DFT results

Crystal	Space group	Case	Functional	Result	lab value
TaCo2Al	P4/mmm	-	DFT-PBEsol	elastic constant C13 163.4 GPa; elastic constant C33 325.6 GPa; elastic constant C44 125.2 GPa; Poisson's ratio (Hill average) 0.303; longitudinal speed of sound in a polycrystal 5.667 km/s; transverse speed of sound in a polycrystal 3.010 km/s	-
B2 CoAl	Pm-3m	-	MACE-MPA-0 (machine-learned potential)	bulk modulus 190 GPa	bulk modulus 162 GPa
GaAlN2 (gallium aluminum nitride)	R3m	+3% biaxial strain parallel to (0001)	PET-MAD-S 1.6 (machine-learned potential)	lowest optical phonon at the zone centre (negative if imaginary) 190.2 cm⁻¹	-
Hf2V2Si3Ge	Pm	-	SevenNet-l3i5 (machine-learned potential)	formation energy -0.5 eV per atom	-